Calculations on GeF4 in C2/c with HSE06+D3 (remark: doubtful: two programs disagree under rev-vdW-DF2) yield an average volume per atom of 15.7 Å3/atom. In experiments on GeF4 (I-43m), the volume is 16.50 Å³/atom (diffraction).
With r²SCAN, we obtain for lead cadmium zinc selenide (PbCd2ZnSe4) in P1 a mh* (harmonic average over directions) of 0.596 m0 and an energy relative to the Pm ordering with 62% unlike pairs of -9.230 meV per atom.
With r²SCAN, we obtain for NaAlSiSe4 in I-4 a calculated smallest direct gap of 3.261 eV.
With r²SCAN+D3(BJ), we obtain for Hf4ZrS6Se4 in P3m1 (at 2 GPa) a mh* (harmonic average over directions) of 0.405 m0.